Formula, Symmetry, System, Method, Remark, Result, measured
tungsten disulphide, -, free-standing 2D crystal, PBE, without LO-TO splitting, top zone-centre optical mode 427 cm-1, -
Si2N2O, Cmc21, -2.4% biaxial strain in the (001) plane, PBEsol, -, m_e* 0.46 m_e, -
Al₂As₃Ga, P3m1, -1.2% (0001) biaxial strain, GFN1-xTB (tight binding), -, E(ε) − E(0) 2.681 meV per atom; ⟨σ_∥⟩ (tension positive) -1.618 GPa, -
C₆SnTi₅, C2/m, -, r²SCAN, -, mean atomic volume 10.7 Å³ per atom, -
AgHfS₂, R3m, -, PBE, -, DOS within ~0.2 eV of E_F 0.409 states/eV per atom; mean Fermi velocity ⟨v_F⟩ 4.886 10⁵ m/s, -
Mg3Cd5Te8, Pm, -, PET-MAD-S 1.6+D3(BJ) (machine-learned potential), -, wavenumber of the lowest-lying optical phonon at the Brillouin zone centre (negative if imaginary) 28.47 cm-1, -
AlGa₂P₃, P3m1, -, PBEsol, -, Debye temperature from elastic constants 457.2 K, -
Lu₅Sn₃, P6₃/mcm, -, PBEsol, -, VRH shear modulus G 51.14 GPa; Hill Young's modulus E_H 124.6 GPa; elastic tensor component C11 157.9 GPa; elastic tensor component C12 52.53 GPa; elastic tensor component C13 31.14 GPa; elastic tensor component C33 126.9 GPa, -
ordered W₀.₅Mo₀.₅SSe, P-6m2, -, GFN1-xTB (tight binding), doubtful: it relaxed to a cell whose proportions differ from the given one's by over 8%, mean atomic volume 18.2 Å³ per atom, -
NiAs2, C2/c, -, PBE, -, calculated E_g (direct) 0.538 eV, "NiAs2 (β, rammelsbergite, marcasite type, Pnnm): band gap = 0.05 eV (ceramic, thermal gap, approximate, from data at 400-500 K, resistivity vs temperature)"
ordered W₀.₇₅Mo₀.₂₅B₂, P3m1, -, MACE-MPA-0 (machine-learned potential), -, enthalpy of formation -0.38 eV/atom, -
As₂Cu₈GdP₃, Pmmn, -, PBE+U, -, enthalpy of formation -0.19 eV/atom, -
Al₃Cu₄PtRu₄, Cm, -, PBE, -, minimum first-shell distance around Pt 2.392 Å; longest Pt bond length in the first coordination shell 2.660 Å, -
In3AlSb4, Pmm2, +0.75% biaxial strain in the (100) plane, SevenNet-0 (machine-learned potential), -, E(ε) − E(0) 0.679 meV per atom; ⟨σ_∥⟩ (tension positive) 0.417 GPa, -
ordered TaW₀.₅Mo₀.₅S₄, Pmm2, "ε = +2.4% along [100], all other strain components zero", PBE, -, DOS within ~0.4 eV of E_F 0.402 states/eV per atom, -
niobium monocarbide, F-43m, -, PET-OMAD-S (machine-learned potential), -, energy difference ΔE vs. the rock salt (B1) structure 663.1 meV per atom, -
tungsten(VI) oxide, P-42₁m, -, HSE06@PBE, -, calculated E_g (direct) 2.901 eV, "WO3 (P21/c): smallest direct gap = 3.5 eV (direct optical gap, photoelectrochemical)"
F₄FeMg, Cmmm, "ε = -2.25% along [001], all other strain components zero", PBE, -, calculated band gap E_g 0.00 eV, -
ordered Mg₀.₇₅Zn₀.₂₅O, Pm-3m, -, optB88-vdW, -, mean atomic volume 9.8 Å³ per atom, -
magnesium metastannate, Pm-3m, -, LAK, -, calculated E_g (direct) 2.863 eV, -
rock salt magnesia, -, under uniaxial strain of -3% in the [111] direction, PBE, -, length of lattice vector a 4.226 Å; density 3.551 g/cm^3; mean NN distance 2.113 Å; minimum first-shell distance around Mg 2.113 Å; longest Mg bond length in the first coordination shell 2.113 Å; average transverse strain 0.501 %, "unstrained MgO (Fm-3m): a = 4.21 Å (powder, X-ray diffraction); unstrained MgO (periclase, Fm-3m): density = 3.58 g/cm³ (298 K)"
PZO, Amm2, "+1.6% equibiaxial strain in (001), other strain components zero", LAK, -, orientationally averaged effective hole mass (harmonic average) 0.692 m_e; E(ε) − E(0) 7.230 meV per atom; ⟨σ_∥⟩ (tension positive) 5.016 GPa, -
pyrite-type SnO2, Pa-3, at 6 GPa, PBE, doubtful, orientationally averaged effective hole mass (harmonic average) 2.176 m_e, -
GST124, -, "free-standing 2D crystal, biaxial strain ε_∥ = +1%", r²SCAN, doubtful, valence band maximum below the vacuum level 4.75 eV, -
Ti3Mo3Co7, R3m, +0.75% biaxial strain in the (11-20) plane, EAM (force field), -, E(ε) − E(0) 1.284 meV per atom; ⟨σ_∥⟩ (tension positive) 1.976 GPa, -
CuZn5O6, P3m1, +0.75% shear strain between [11-20] and [0001], SevenNet-0 (machine-learned potential), -, E(ε) − E(0) 0.064 meV per atom; shear stress 0.223 GPa, -
HgGeAsBi, R3m, -, PBE, doubtful, c-axis lattice parameter 23.30 Å, -
ordered Cd₀.₂Zn₀.₈Te, I-4m2, "+1.5% equibiaxial strain in (001), other strain components zero", PBE, -, E(ε) − E(0) 3.444 meV per atom; ⟨σ_∥⟩ (tension positive) 1.283 GPa, -
S₆Se₂Sn₃V, P2/m, +1.6% (001) biaxial strain, PBE+D3(BJ), -, DOS within ~0.4 eV of E_F 0.377 states/eV per atom; spin polarisation in the vicinity of the Fermi level 48.04 %; largest local spin magnetic moment μ_spin 0.858 μB; E(ε) − E(0) 4.211 meV per atom; ⟨σ_∥⟩ (tension positive) 1.791 GPa, -
β-silicon carbide, -, -, rev-vdW-DF2, -, density 3.186 g/cm^3; mean NN distance 1.893 Å; length of lattice vector a 4.372 Å; min. NN distance for Si 1.893 Å, "density = 3.16 g/cm³ (β), a = 4.35 Å (β, cubic)"
ZrCr4N5, I4/mmm, on the lattice of ZrTi4N5, PBE, -, magnetic moment per atom 1.08 μ_B/atom, -
HfO₈SnZr₂, Pmm2, -, PET-OMat-S (machine-learned potential), without LO-TO splitting, top zone-centre optical mode 653 cm-1, -